First-principles data

orthorhombic RhPt<sub>2</sub>Zn (space group #65)
functional: r2SCAN
volume: 14 Å³ per atom

GdIr2Ga2 (space group I4/mmm)
functional: PBEsol
volume: 18 Å³ per atom

tetragonal La<sub>3</sub>AuGa<sub>2</sub> (space group #123), (001) plane strained biaxially by -2.25%
functional: PET-OMat-S (machine-learned potential)
volume: 26 Å³ per atom

hexagonal RbZnAs (space group #194)
functional: PET-OMat-S (machine-learned potential)
volume: 30 Å³ per atom

Li2InAlSeS3 (space group Cm)
functional: PET-MAD-S 1.6 (machine-learned potential)
volume: 22 Å³ per atom

tetragonal Cd<sub>2</sub>La<sub>3</sub>In (space group #123)
functional: PBEsol
volume: 29 Å³ per atom

tetragonal B<sub>2</sub>PN (space group #122)
functional: LDA
volume: 8 Å³ per atom

rhombohedral SrTe (strontium telluride) (space group #160)
functional: PBE0
volume: 38 Å³ per atom

tetragonal Ti<sub>3</sub>Pt<sub>4</sub> (space group #139), [100] axis strained uniaxially by -1.6%
functional: PET-MAD-S 1.6 (machine-learned potential)
volume: 16 Å³ per atom

tetragonal TiTa<sub>3</sub> (space group #123)
functional: MACE-MPA-0 (machine-learned potential)
volume: 18 Å³ per atom

orthorhombic Ti<sub>4</sub>Cd (space group #69)
functional: PET-MAD-S 1.6 (machine-learned potential)
volume: 18 Å³ per atom

quartz (silica) (space group #154)
functional: PBEsol
volume: 13 Å³ per atom
expt.: volume = 12.55 Å³/atom (diffraction)

FeNiSi2 (space group P4/mmm)
functional: HSE06
volume: 11 Å³ per atom

orthorhombic BiMoN<sub>3</sub> (space group #63)
functional: AM05
volume: 14 Å³ per atom

rhombohedral Mg<sub>2</sub>SeTe (space group #166), [1-100] axis strained uniaxially by +0.5%
functional: PET-OMat-S (machine-learned potential)
volume: 24 Å³ per atom

tetragonal AuAl (space group #129)
functional: r2SCAN
volume: 17 Å³ per atom

cubic LiCu<sub>3</sub>TiSe<sub>4</sub> (space group #215)
functional: HISS
volume: 21 Å³ per atom

Cu₂CdGeSSe₃ (space group Cm, No. 8), under 2 GPa pressure
functional: PBEsol
volume: 21 Å³ per atom

RuIrGe2 (space group Pmc21)
functional: SevenNet-l3i5 (machine-learned potential)
volume: 15 Å³ per atom

rock-salt scandium monosulfide (space group #225)
functional: PBEsol
volume: 17 Å³ per atom
expt.: volume = 17.23 Å³/atom (diffraction)

monoclinic Ag<sub>2</sub>Al (space group #8)
functional: r2SCAN+D4
volume: 16 Å³ per atom

Sr2CaS3 (space group P-3m1)
functional: r2SCAN
volume: 26 Å³ per atom

trigonal W<sub>2</sub>Se<sub>3</sub>Te (space group #156), (0001) plane strained biaxially by +1.5%
functional: optB88-vdW
volume: 23 Å³ per atom

trigonal Pt<sub>2</sub>ZnGa<sub>2</sub> (space group #164)
functional: MACE-MPA-0 (machine-learned potential)
volume: 17 Å³ per atom

monoclinic IrIn<sub>2</sub> (space group #12), (001) plane strained biaxially by +4.5%
functional: vdW-DF2
volume: 25 Å³ per atom

Si4GeSn3 (space group R3)
functional: MACE-MPA-0 (machine-learned potential)
volume: 24 Å³ per atom

orthorhombic ScGaAl<sub>2</sub>N<sub>4</sub> (space group #65)
functional: HSE06
volume: 9 Å³ per atom

orthorhombic Hg<sub>3</sub>ZnS<sub>2</sub>Te<sub>2</sub> (space group #25)
functional: r2SCAN
volume: 29 Å³ per atom

orthorhombic Hf<sub>2</sub>Sn (space group #65), (100) plane strained biaxially by +2%
functional: PET-OMat-S (machine-learned potential)
volume: 22 Å³ per atom

AgIn2AsS2 (space group I-4m2), at 4 GPa
functional: LDA
volume: 23 Å³ per atom

rhombohedral Mg<sub>2</sub>Zn<sub>3</sub>S<sub>3</sub>Se<sub>2</sub> (space group #160)
functional: r2SCAN+rVV10+SOC
volume: 22 Å³ per atom

triclinic Au<sub>2</sub>SbAsS<sub>4</sub> (space group #1)
functional: r2SCAN
volume: 26 Å³ per atom